First-principles data

## HgZn4S3Se2 in Cm
PET-MAD-S 1.6 (machine-learned potential) results
remark: without LO-TO splitting
highest optical phonon frequency at Γ: 329 1/cm

## hexagonal KTlIn2C2 in P-6m2, hexagonal
GGA-PBE results
lowest zone-centre optic mode frequency (negative when imaginary): 31.29 1/cm

## Li4RuMnO6 in C2
r²SCAN results
net magnetization: 0.08 μB/atom

## monoclinic SiGeP2O in P2_1, monoclinic, +1.5% (010) biaxial strain
HSE06@PBE results
theoretical minimum vertical band gap: 2.335 eV

## cubic AgSe in Fm-3m, cubic
GGA-PBE results
remark: doubtful
density of states within about 0.4 eV of the Fermi energy: 0.472 states/eV per atom

## monoclinic W3Ge2Si4 in Cm, monoclinic, +0.75% (100) biaxial strain
PET-OMat-S (machine-learned potential) results
volume: 14.4 Å³/atom

## orthorhombic Tm2CrC2 in Pnma, orthorhombic
GGA-PBE results
formation enthalpy: -0.34 eV per atom

## BaPbZr2O6 in Pmm2, +3% biaxial strain in the (001) plane, other dimensions held
PW91 results
remark: doubtful
direction-averaged hole mass m_h (harmonic mean): 1.652 m₀

## orthorhombic CoCuGeSi in Pmc2_1, orthorhombic, +2.4% axial strain in the [010] direction
r2SCAN+rVV10 results
density of states within about 0.2 eV of the Fermi energy: 0.318 states/eV per atom

## zinc-blende gallium mononitride in F-43m, cubic, +1.5% (001) biaxial strain
r2SCAN+D4 results
volume: 11.4 Å³/atom
expt.: unstrained GaN (P63mc): volume = 11.52 Å³/atom (diffraction)

## monoclinic PtCuAl2 in P2_1, monoclinic
GGA-PBEsol results
density of states within about 0.2 eV of the Fermi energy: 0.256 states/eV per atom

## wurtzite SiGe, -1.2% axial strain in the [11-20] direction
HSE results
theoretical E_g: 0.93 eV
expt.: Si0.5Ge0.5 (alloy, amorphous): optical gap = 1.45 eV (film, hydrogenated a-Si,Ge:H, about 50 at.% Ge, glow discharge, Tauc plot)